{"compound": "BaZrInSi2", "space_group": "Cmmm", "method": "GGA-PBE", "formation energy [eV/atom]": -0.3}
{"compound": "trigonal InBP2", "space_group": "P3m1", "system": "under uniaxial strain of +1% in the [0001] direction", "method": "r²SCAN", "calculated band gap [eV]": 0.0}
{"compound": "rhombohedral BiSbSe2Te", "space_group": "R3m", "system": "+1.5% biaxial strain in (0001), no Poisson relaxation", "method": "PBE+D3(BJ)", "energy relative to the unstrained cell [meV/atom]": 4.160, "mean in-plane stress, positive in tension [GPa]": 1.505}
{"compound": "NaCl-type SrTe", "method": "HSEsol", "calculated smallest direct gap [eV]": 3.159, "observed": "smallest direct gap = 3.6 eV (optical spectroscopy)"}
{"compound": "Ba2TiZrO6", "space_group": "P4/mmm", "system": "+2% uniaxial strain along [100]", "method": "LAK", "calculated band gap [eV]": 2.8, "observed": "unstrained Ba2TiZrO6 (alloy, Pm-3m): band gap = 3.3 eV (diffuse reflectance)"}
{"compound": "trigonal Al3Sb2As", "space_group": "P3m1", "method": "WC", "hole mass (harmonic mean over directions) [m_e]": 0.178}
{"compound": "monoclinic Sc4O3Se3", "space_group": "P2/m", "method": "GGA-PBE", "formation energy [eV/atom]": -2.3}
{"compound": "tetragonal GaAl2As3", "space_group": "I-4m2", "system": "under uniaxial strain of +2% in the [001] direction", "method": "PBEsol+D3(BJ)", "remark": "without LO-TO splitting", "highest zone-center phonon frequency [cm-1]": 395}
{"compound": "hexagonal MnCo", "space_group": "P-6m2", "system": "under uniaxial strain of +1.5% in the [0001] direction", "method": "r²SCAN", "mean transverse strain [%]": -0.322}
{"compound": "monoclinic W3MoIr2Cu2", "space_group": "Pm", "method": "GGA-PBEsol", "formation energy [eV/atom]": 0.1}
{"compound": "monoclinic ZrPtNi2Si4", "space_group": "Pm", "method": "WC", "density of states within about 0.2 eV of the Fermi level [states/eV per atom]": 0.401}
{"compound": "orthorhombic Ca2GaPb", "space_group": "Amm2", "method": "GGA-PBEsol", "density [g/cm³]": 5.238, "mean distance to the nearest neighbour [Å]": 3.011, "lattice constant a [Å]": 4.385, "lattice constant b [Å]": 4.553, "lattice constant c [Å]": 11.34, "mean distance from the Pb site to its 2 nearest neighbours [Å]": 2.829}